Computed values

With rev-vdW-DF2, we obtain for a two-dimensional (2D) nanosheet of ordered SnSe0.5Te0.5 (space group P21/m) (2 ML) an electron affinity (EA) of 3.71 eV.

Calculations on cubic CeO2 with PBE yield an a-axis lattice constant of 5.470 angstrom, a D_calc of 6.984 g/cm3, a mean nearest-neighbor separation of 2.369 angstrom and a minimum atomic pair distance r_min of 2.369 angstrom. In experiments on it, a = 5.411 Å (cerianite) and the density is 7.13 g/cm³ (298 K).

With SevenNet-0 (machine-learned potential), we obtain for a Sb substitutional on Zn in ZnGa2O4 (space group I41/amd) (site fraction 1/4) a substitution energy E_sub of 3.07 eV.

With PBE, we obtain for the neutral N vacancy (next to 3 Si) in ordered Ge0.5Si2.5N4 (space group I-4) (28-atom cell, chemical potentials of the pure elements) a ΔE_f of 4.99 eV.

Calculations on the neutral S vacancy (site 1 of 5) in Cd6S5Se (space group P3m1) (periodic cell with 36 atoms) with WC yield a calculated max. energy gap near E_F of 1.092 eV and a calculated electronic gap between occupied and empty levels of 1.092 eV.

Calculations on the (110) face of half-Heusler LuNiSb (film thickness 4.4 Å) with r2SCAN yield an electron affinity (EA) of 3.28 eV.

With PET-OMAD-S (machine-learned potential), we obtain for ordered LiI0.25Cl0.75 (space group Pm-3m) a volume of 19.1 Å³/atom.

Calculations on the (11-20) face of LiGaS2 (space group P3m1) (film thickness 7.6 Å) with LDA yield an electron affinity (EA) of 4.19 eV.

Calculations on a neutral As vacancy (next to 1 Al and 3 Ga) in InGa2AlAs4 (space group P3m1) (32-atom cell, from the pure elements) with PBE (remark: doubtful: it includes the strain energy of another functional's geometry) yield a ΔE_f of 2.79 eV.

With PBE, we obtain for a Br substitutional on S (site 1 of 3) in HfZrS3Se (space group P3m1) (site fraction 1/12) (remark: doubtful: it includes the strain energy of another functional's geometry) a substitution energy E_sub of 0.40 eV.

With PBE, we obtain for neutral Cu in an interstitial position in Na2MnCl4 (space group Pbam) (periodic cell with 28 atoms) a M_tot per cell of 19 μB and a highest spin magnetic moment among all atomic sites of 4.501 μB.

With HSE06@PBE, we obtain for AlGa3As4 (space group Cm) a calculated smallest valence-to-conduction band gap at the same k-point of 1.495 eV. When Ga0.75Al0.25As (alloy, F-43m) is measured, the band gap is 1.81 eV (film, 300 K, direct, reflectivity).

With PBEsol, we obtain for the (010) face of ordered Sn0.5Ge0.5O2 (space group Cmmm) (film thickness 16.4 Å) a mean nearest-neighbor separation of 1.933 angstrom, a vertical distance between the film's topmost and bottommost nuclei of 15.67 angstrom and a minimum atomic pair distance r_min of 1.851 angstrom.

Calculations on body-centered cubic Ag with PET-OMAD-S (machine-learned potential) yield a volume of 16.7 Å³/atom. When Ag (Fm-3m) is measured, the volume is 17.05 Å³/atom (293 K, diffraction).

With PBE, we obtain for the (110) face of K2NaCl3 (space group I4/mmm) (film thickness 12.4 Å) a mean nearest-neighbor separation of 2.933 angstrom, a vertical distance between the film's topmost and bottommost nuclei of 9.500 angstrom and a minimum atomic pair distance r_min of 2.799 angstrom.

Calculations on neutral H in an interstitial position in ordered In0.25Al0.75N (space group Cm) (32-atom cell, chemical potentials of the pure elements) with PBEsol yield a ΔE_f of 2.19 eV.

With PBE+D3(BJ), we obtain for Hf3SnSe8 (space group P-3m1) a ΔH_f of -1.05 eV atom⁻¹.

With bond-order (force field), we obtain for ordered CdTe0.25Se0.75 (space group P-43m) a volume of 29.1 Å³/atom.

Calculations on the (001) face of rock-salt PbTe (film thickness 16.1 Å) with LDA yield an electron affinity (EA) of 3.96 eV. In experiments on PbTe (cubic, Fm-3m), the electron affinity is 4.6 eV (298 K).

With PBEsol, we obtain for rhombohedral LiNbO3 (space group R3c) a ΔH_f of -2.64 eV atom⁻¹. Measurements on it find a formation enthalpy of -1365.2 kJ/mol (hexagonal, 298 K).

With LDA, we obtain for the (11-20) face of GaBP2 (space group R3m) (film thickness 5.2 Å) a mean nearest-neighbor separation of 2.019 angstrom, a vertical distance between the film's topmost and bottommost nuclei of 4.210 angstrom and a minimum atomic pair distance r_min of 1.917 angstrom.

With PET-OMAD-S (machine-learned potential), we obtain for SrZn4Cu (space group Cmmm) a bulk modulus B of 68 GPa.

With r2SCAN, we obtain for the (110) face of VWSi4 (space group C2/m) (film thickness 5.9 Å) a density of states N(E) averaged over approximately E_F ± 0.2 eV of 0.603 states/eV per atom.

With PBE, we obtain for a neutral N-on-P antisite in Al2NP (space group R3m) (28-atom cell) a calculated electronic gap between occupied and empty levels of 0.000 eV.